First-principles data

## BiSb in R3m, rhombohedral
DFT (PBEsol) results
volume: 32.1 Å³ per atom

## GaS in R-3m, rhombohedral
rVV10 results
volume: 22.5 Å³ per atom
lab value: GaS (P63/mmc): volume 21.57 Å³/atom (diffraction)

## Mg3ZnSi4O12 in C2
SevenNet-0 (machine-learned potential) results
volume: 14.4 Å³ per atom

## Zr2HfN3 in Pmmn, orthorhombic
MACE-MPA-0 (machine-learned potential) results
volume: 12.0 Å³ per atom

## SnSiS2Se2 in Pm
PET-OMat-S+D3(BJ) (machine-learned potential) results
volume: 22.3 Å³ per atom

## GaHf2 in I4/mcm, tetragonal
DFT (PBE) results
volume: 19.8 Å³ per atom
lab value: volume 19.74 Å³/atom (diffraction)

## C54 TiGe2
DFT (PBE) results
volume: 16.3 Å³ per atom
lab value: volume 15.97 Å³/atom (diffraction)

## TlCsI2Br in P4/mmm, tetragonal
DFT (PBE) results
volume: 46.4 Å³ per atom

## PdHfSi in Pnma, orthorhombic
DFT (PBE) results
volume: 16.3 Å³ per atom
lab value: volume 16.05 Å³/atom (diffraction)

## GaAlO3 in Cm, monoclinic
SevenNet-l3i5 (machine-learned potential) results
volume: 10.3 Å³ per atom

## Pd2GeSi in P21, monoclinic
DFT (PBE) results
volume: 15.8 Å³ per atom

## AlInCu2O4 in C2/m, monoclinic
DFT-LDA results
volume: 11.4 Å³ per atom

## YLaO3 in P-3m1, trigonal
PET-OMAD-S (machine-learned potential) results
remark: doubtful: it relaxed to a cell whose proportions differ from the given one's by over 8%
volume: 15.2 Å³ per atom

## D019 GaFe3 in P63/mmc, hexagonal
PET-OMat-S (machine-learned potential) results
volume: 12.2 Å³ per atom
lab value: GaFe3 (Pm-3m): volume 12.67 Å³/atom (diffraction)

## Bi2In2Ni3 in C2/m, monoclinic
DFT (PBE) results
volume: 19.9 Å³ per atom

## SnAgNa2 in P63/mmc, hexagonal
DFT (PBE) results
volume: 26.7 Å³ per atom

## GeSiCSn in P3m1, trigonal
DFT (PBE) results
volume: 19.2 Å³ per atom

## Ni12PtCoMn2 in I4/mmm, tetragonal
DFT (PBEsol) results
volume: 11.0 Å³ per atom

## Li5NaP2 in P3m1, trigonal
MACE-MPA-0 (machine-learned potential) results
volume: 16.3 Å³ per atom

## Al2In3N5 in Cm, monoclinic
vdW-DF-C09 results
volume: 13.5 Å³ per atom

## SiGe3As4O2 in P1, triclinic
PBE+D3 results
volume: 21.2 Å³ per atom

## WSeTe in P-3m1, trigonal
r2SCAN+D3(BJ) results
volume: 22.9 Å³ per atom

## chalcopyrite InAgSe2
DFT (r2SCAN) results
volume: 28.1 Å³ per atom
lab value: volume 27.00 Å³/atom (diffraction)

## Al4PAs3 in Pmm2
PBE+D3(BJ) results
volume: 22.2 Å³ per atom